Y₂AlGaO₆ (P2₁/c) by PBEsol → volume 10.5 Å³/atom
MgGeN₂ (R3̄m) by PBEsol → volume 13.7 Å³/atom
zinc-blende CdS (F4̄3m), uniaxial strain ∥ [111]: -1.5% by vdW-DF2 → volume 27.8 Å³/atom; vs measured: unstrained CdS (F-43m): volume 24.81 Å³/atom (diffraction)
BeZn₂Te₃ (P3m1), external pressure of 1 GPa by TM (remark: doubtful: the cell isn't fully relaxed) → volume 25.4 Å³/atom
Co₃Cu (P4/mmm) by SevenNet-l3i5 (machine-learned potential) → volume 11.1 Å³/atom
Cu2Ag2In (Cm) by r2SCAN+D4 → volume 15.5 Å³/atom
Ti₂WPd₃Ge₃ (Amm2) by HSE03 → volume 15.3 Å³/atom
HfZrSe3Te (P3m1), -2.25% uniaxial strain along [1-100] by r2SCAN+D3(BJ) → volume 26.3 Å³/atom
cubic perovskite SrFeO₃ (Pm3̄m) by r2SCAN+rVV10 → volume 11.1 Å³/atom
HgSiS (Pmn2₁) by SCAN+rVV10 → volume 21.9 Å³/atom
RuAl₅ (P3̄m1) by PET-OMat-S (machine-learned potential) → volume 15.8 Å³/atom
Rh₂GaGe (Fm3̄m) by PBEsol → volume 13.7 Å³/atom
RbLuRuH6 (F-43m) by PBEsol → volume 10.9 Å³/atom
RuGaGe (F4̄3m) by OFR2 → volume 16.5 Å³/atom
Ga2Al2PAs3 (Fmm2), -1.5% biaxial strain in the (001) plane by PBEsol → volume 21.8 Å³/atom
WAlB MAB phase by LDA → volume 11.3 Å³/atom